Simulation summary

crystal	space group	system	method	remark	result	measured
wurtzite CdS	P6_3mc	-	r2SCAN+rVV10	-	volume 25.1 Å³/atom	volume = 25.12 Å³/atom (diffraction)
tetragonal SnK2Br6	-	-1.2% biaxial strain parallel to (001)	PBE0@PBE	-	calculated smallest direct gap 3.353 eV	-
hexagonal BN	-	under 0.5 GPa	r2SCAN+rVV10	doubtful	hole mass (harmonic mean over directions) 0.982 m_e	-
TiIrCoAl	Pmmm	-	LDA (VWN)	-	calculated band gap 0.00 eV	-
SiGe	Imm2	-	SevenNet-0 (machine-learned potential)	-	energy of formation -0.01 eV/atom	-
Ni3CoSi8	Pmmm	-	r2SCAN	doubtful	density of states within about 0.4 eV of the Fermi level 0.149 states/eV per atom	-
SnGeSi2O8	C2	-	PBE	-	calculated smallest direct gap 3.321 eV	-
wurtzite ZnSe	P6_3mc	+2% biaxial strain parallel to (0001)	PBE	-	energy relative to the unstrained cell 5.442 meV/atom; mean in-plane stress, positive in tension 2.202 GPa	-
SnSe	P6_3/mmc	-	PET-OMat-S (machine-learned potential)	-	volume 28.3 Å³/atom	SnSe (Fm-3m): volume = 27.27 Å³/atom (diffraction)
NiCoF4	I4/mcm	-	PBE+U	-	largest spin moment on one atom 2.810 μB	-
alpha′-FeCo	-	-	PBE	-	volume 11.6 Å³/atom	volume = 11.66 Å³/atom (diffraction)
Sn2In4Au3	P-3m1	ordered P-3m1 structure with 33% unlike-atom pairs	PET-OMat-S (machine-learned potential)	-	volume 25.2 Å³/atom	-
Ge3N4	I-43d	-	r2SCAN	doubtful: it includes the strain energy of another functional's geometry	energy of formation -0.11 eV/atom	Ge3N4 (phase not stated): formation enthalpy = -61.9 kJ/mol, or -0.0917 eV/atom (298 K)
Nb4Ta2CN2	C2	under uniaxial strain of -1% in the [001] direction	PET-OMat-S (machine-learned potential)	-	energy relative to the unstrained cell 1.131 meV/atom; uniaxial stress, positive in tension -2.635 GPa	-
elpasolite BiAgCs2Br6	-	under uniaxial strain of -0.75% in the [111] direction	GLLB-SC	-	calculated band gap 2.29 eV	unstrained BiAgCs2Br6 (double perovskite, Fm-3m): band gap = 1.9 eV
Pb7Sn2Si	R3m	-	MACE-MPA-0 (machine-learned potential)	-	energy of formation 0.29 eV/atom	-
Ru2Ca3O7	I4/mmm	-	optB88-vdW	doubtful: it includes the strain energy of another functional's geometry	energy of formation -2.25 eV/atom	-
Al5PtCo2Ru2	P4mm	under uniaxial strain of -1.2% in the [001] direction	PBE	-	volume 13.0 Å³/atom	-
Ta2O5	Cmmm	+1.6% uniaxial strain along [010]	PBEsol	-	lattice constant a 3.814 Å; lattice constant b 13.22 Å; lattice constant c 3.868 Å; density 7.524 g/cm³; mean distance to the nearest neighbour 1.941 Å; shortest distance from O to its first shell of neighbours 1.916 Å	unstrained Ta2O5 (rhombic): density = 8.2 g/cm³
Ni4PdMnFe2	Pmmm	-	PBEsol	not the ground state	density 9.148 g/cm³; mean distance to the nearest neighbour 2.472 Å; lattice constant a 3.572 Å; lattice constant b 3.577 Å; lattice constant c 7.214 Å; mean distance from the Mn site to its 12 nearest neighbours 2.590 Å	-
Cu3Au-type Au3Pd	-	-	PBEsol	-	volume 16.3 Å³/atom	-
AlGa5P6	Cm	under uniaxial strain of -1% in the [010] direction	GFN1-xTB (tight binding)	-	volume 22.2 Å³/atom	-
Mo2S3Se	-	2D sheet	HSEsol	doubtful	electron affinity 3.75 eV	-
Ti7HfSi8	Pmmm	under uniaxial strain of -1.6% in the [010] direction	PBE	-	density of states within about 0.4 eV of the Fermi level 0.592 states/eV per atom	-